First-principles data

formula & space group & case & method & remark & result & measured \\
\hline
SnHfSi2O7 & C2, monoclinic & - & LC-ωPBE & - & theoretical Eg 9.03 eV & - \\
Pt2CuGa & I4/mmm & - & optB86b-vdW & - & theoretical Eg 0.00 eV & - \\
Sr2WMoO8 & I-4, tetragonal & - & r2SCAN & - & volume per atom 14.6 Å3/atom & - \\
In5P2As2Sb & I-4m2 & - & PBEsol & - & formation energy -0.15 eV atom⁻¹ & - \\
RuIr5 & Cmmm, orthorhombic & (001) biaxial strain, ε = +1% & PBEsol & - & DOS near EF (about ±0.2 eV) 0.876 states/eV per atom; E_strained − E_unstrained 5.839 meV per atom; mean in-plane stress σ∥ (positive = tensile) 6.553 GPa & - \\
SnSb2Te4 & R-3m, rhombohedral & (0001) biaxial strain, ε = -1.2% & rVV10 & - & volume per atom 33.7 Å3/atom & unstrained SnSb2Te4 (R-3m): volume = 31.94 Å³/atom (diffraction) \\
Ba2TiMnSe6 & P-3m1 & - & r2SCAN+SOC & not the ground state & magnetic moment 0.30 μB per atom & - \\
bismuth antimonate (BiSbO4) & P1, triclinic & - & r2SCAN+D3(BJ)-ATM & doubtful: it includes the strain energy of another functional's geometry & formation energy -1.34 eV atom⁻¹ & - \\
Gd2AsO2 & I4/mmm & - & WC & - & magnetic moment 2.79 μB per atom & - \\
A15 Ti3Ir & - & (001) biaxial strain, ε = +1.2% & PBEsol & - & theoretical Eg 0.00 eV & unstrained Ti3Ir (A15, Pm-3n): band gap = 0 eV (a metal, no gap) \\
Sb2S2Se & R3m, rhombohedral & - & r2SCAN+D3(BJ) & - & cell parameter a 3.929 Å; unit-cell parameter c 28.09 Å; crystallographic density Dx 5.128 g cm⁻³; average nearest-neighbor distance 2.749 Å & - \\
KNa3TiS4 & P-43m, cubic & - & PET-MAD-S 1.6+D3(BJ) (machine-learned potential) & - & bulk modulus K 18 GPa & - \\
YTi2N3 & P-3m1 & - & AM05 & - & DOS near EF (about ±0.2 eV) 0.345 states/eV per atom & - \\
Zr6Ga2FeN3 & C2/m, monoclinic & - & r2SCAN+rVV10 & - & volume per atom 15.8 Å3/atom & - \\
Al3PAs2 & I-4m2, tetragonal & (001) biaxial strain, ε = -2% & PBEsol & - & volume per atom 21.6 Å3/atom & - \\
WV2Ru5 & Fmm2, orthorhombic & - & PET-OMAD-S (machine-learned potential) & - & bulk modulus K 278 GPa & - \\
ZrRuAl2 & F-43m, cubic & - & PBEsol & doubtful & me* 0.28 m₀ & - \\
ordered GaTe0.5Se0.5 & R-3m, rhombohedral & - & r2SCAN & - & volume per atom 22.8 Å3/atom & - \\
Cu2InAlSSe3 & P1, triclinic & - & HSE06 & - & theoretical Eg (direct) 1.630 eV & - \\
PdPtSb & F-43m, cubic & - & r2SCAN & - & DOS near EF (about ±0.2 eV) 0.562 states/eV per atom; ⟨vF⟩ 7.625 10⁵ m/s; Drude ħω_p (rms average over x, y and z) 6.646 eV; orientationally averaged ρλ figure of merit 8.625 10⁻¹⁶ Ω m² & - \\
RbLiGeF6 & P312, trigonal & in the CsLiGeF6 lattice & r2SCAN & without LO-TO splitting & ω_max(Γ) 603 cm⁻¹ & - \\
In3GaPAs3 & Amm2, orthorhombic & - & LDA & - & lowest zone-center optical phonon frequency (negative if imaginary) 38.67 cm⁻¹ & - \\
CsRbCaBrI3 & Imm2, orthorhombic & - & MACE-MPA-0 (machine-learned potential) & without LO-TO splitting & ω_max(Γ) 181 cm⁻¹ & - \\
CaLaCoCu & Amm2 & on the lattice of CaLaIrCu & r2SCAN & - & average nearest-neighbor distance 2.741 Å; mean distance between the cobalt site and the 2 closest atoms 2.466 Å & - \\